## PdSn4 [Ccce, #68], compare: mixture
RPBE results
volume in RPBE: 25.66 Å³ per atom
formation energy in RPBE: -0.194 eV per atom
measured: volume 23.55 Å³/atom (diffraction), formation enthalpy -135 kJ/mol

## Ba2PI [R-3m, #166]
HSE06 results
volume: 40.7 Å³/atom